PBEsol run on half-Heusler HfPtGe finished: average volume per atom = 19.0 Å³ per atom
MS0 run on Cd2NF (I41/amd) finished: average volume per atom = 15.1 Å³ per atom
PBEsol run on RbNaMg₂As₂ (P4mm) finished: average volume per atom = 26.4 Å³ per atom
rMS-RPBEl run on CdPb4Te5 (I4/mmm) finished: average volume per atom = 33.5 Å³ per atom
MACE-MPA-0 (machine-learned potential) run on HfTi₄Mn (C2/m), biaxially strained by -3.6% in the (001) plane finished: average volume per atom = 16.1 Å³ per atom
PBEsol run on Cs2ZnPbCl6 (Fm-3m) finished: average volume per atom = 29.1 Å³ per atom
r2SCAN run on B2 CoFe finished: average volume per atom = 11.4 Å³ per atom; vs lab value: volume = 11.66 Å³/atom (diffraction)
r2SCAN run on Ti₄NiZn (P4/mmm) finished: average volume per atom = 15.3 Å³ per atom
HSE06 run on Y₅B (R3̄m) finished: average volume per atom = 29.4 Å³ per atom
r2SCAN+SOC run on In₄Al₂NSbAs₄ (Pm), uniaxial strain ε = +0.5% along [100] finished: average volume per atom = 25.1 Å³ per atom
r2SCAN+D3(BJ) run on NbOCl2Br (C2/m), at 8 GPa finished: average volume per atom = 19.4 Å³ per atom
r2SCAN run on YSbO₄ (P2₁/c) finished: average volume per atom = 13.0 Å³ per atom